DFT results

| formula | space group | system | functional | remark | result | experiment |
|---|---|---|---|---|---|---|
| Al₂GaNAs₂ | P3m1 | - | PET-OMat-S (machine-learned potential) | - | C44 33.48 GPa; isotropic Poisson ratio (VRH) 0.312; empirically predicted hardness HV 4.888 GPa; longitudinal sound speed in the polycrystalline material 5.366 km/s; transverse elastic wave velocity in the polycrystal 2.804 km/s; θD from the mean sound velocity 348.0 K | - |
| ScNi4Zn8 | I4/mmm | - | DFT-PBE | - | volume 13.9 Å3/atom | - |
| YInN2 | P4/mmm | - | DFT (LDA) | - | lowest zone-center optical phonon frequency (negative if imaginary) 120.7 cm-1 | - |
| TiSnSe₄ | Imma | - | DFT-r2SCAN | - | lattice parameter a 7.263 angstrom; lattice parameter b 7.732 angstrom; cell length c 10.81 angstrom; density ρ 5.280 g/cm³; ⟨dNN⟩ 2.606 angstrom | - |
| In₂AlSb₂As | P3m1 | - | DFT-PBEsol | - | density ρ 5.200 g/cm³; ⟨dNN⟩ 2.639 angstrom; lattice parameter a 4.428 angstrom; cell length c 10.81 angstrom; mean bond length between the Sb site and its 4 nearest neighbours 2.751 angstrom | - |
| TiNbAlC | P-3m1 | -1.2% uniaxial strain parallel to [1-100] | DFT (LDA) | - | strain-induced change in total energy 1.977 meV per atom; uniaxial normal stress (compression negative) -3.719 GPa | - |
| Sr₂NiTeO₆ | I4/m | - | DFT-PBE | not the ground state | lattice parameter a 5.590 angstrom; cell length c 8.188 angstrom; density ρ 5.938 g/cm³; ⟨dNN⟩ 2.097 angstrom | Sr2NiTeO6 (monoclinic distorted perovskite, C2/m): density = 6.15 g/cm³ (X-ray density, X-ray diffraction) |
| AgTlTe₂ | I-4m2 | - | PET-MAD-S 1.6 (machine-learned potential) | - | enthalpy of formation -0.06 eV per atom | formation enthalpy = -71.51 kJ/mol, or -0.1853 eV/atom (298 K, EMF) |